DFT results

Ti4NbGa3 (I4/mmm, tetragonal) by PET-OMAD-S (machine-learned potential) (remark: without LO-TO splitting) → maximum zone-center phonon frequency (no LO-TO splitting) 270 cm-1
Zr8ZnN4 (P-1, triclinic) by BLYP → density of states N(E) averaged over approximately E_F ± 0.4 eV 0.627 states/eV per atom
Be2H3BO5 (P1, triclinic), two-dimensional (2D) nanosheet, 1 layer by HSE12s (remark: doubtful) → ionisation energy 5.7 eV
Bi3PS3(010) (P21/m, monoclinic), 4.1 Å film by HSE06 → theoretical smallest valence-to-conduction band gap at the same k-point 1.646 eV
1T-titanium(IV) telluride (P-3m1, trigonal), two-dimensional (2D) nanosheet, 3 layers by PBEsol → vacuum work function 5.0 eV [experiment: TiTe2 (1T-CdI2 type, P-3m1): work function 5.5 eV ((001) face, very-low-energy electron diffraction)]
GeSi13 (C2, monoclinic), neutral H interstitial (H_i), 56-atom cell, Ge-rich by HSE06 (remark: doubtful: it includes the strain energy of another functional's geometry) → formation energy 1.8 eV
Co3Pd(100) (I4/mmm, tetragonal), 3.6 Å film by PBEsol → specific surface energy 2.4 J m⁻²
GaBPSb (P3m1, trigonal), Si dopant on a P site (SiP), 1 in 9 by r²SCAN (remark: doubtful) → substitution energy 1.3 eV
Zr2PdH2, slab model of the (100) surface, about 8 Å thick, with O for the outermost H by HSE06 → density of states N(E) averaged over approximately E_F ± 0.2 eV 0.344 states/eV per atom
ZnAl2SnN4 (Pm, monoclinic), neutral Al vacancy (VAl) (site 2 of 2), 32-atom cell by r²SCAN → average outward breathing displacement of the defect's nearest neighbours 0.305 angstrom, maximum host-atom displacement 0.386 angstrom
In2AlN2As(100) (Imm2, orthorhombic), 3.7 Å film by HSE06 → theoretical smallest valence-to-conduction band gap at the same k-point 2.765 eV
Ca2PbBr6 (P-31m, trigonal) by r²SCAN → E_form -2.0 eV per atom
ZnCdSn2S2Cl4 (C2/m, monoclinic) by DSH → theoretical bandgap energy 3.6 eV
Y3Sc7, slab model of the (100) surface, about 8 Å thick ({110} on the underlying cubic axes), with Hf for the outermost Sc by HSE06 → density of states N(E) averaged over approximately E_F ± 0.2 eV 1.177 states/eV per atom
Mg2VRh5B2 (P4/mbm), Ti substituting for V, 1 in 4 by PET-OMat-S (machine-learned potential) → substitution energy -1.1 eV
BaSrIn2P2 (Imma, orthorhombic) by PBEsol → density of states N(E) averaged over approximately E_F ± 0.4 eV 0.316 states/eV per atom, G_VRH 21.77 GPa, VRH Young's modulus 54.58 GPa, highest zone-center phonon frequency of the computed cell 312.7 cm-1, mixing enthalpy with respect to P4/nmm SrInP and P4/nmm BaInP 10.39 meV/atom, ν_H 0.253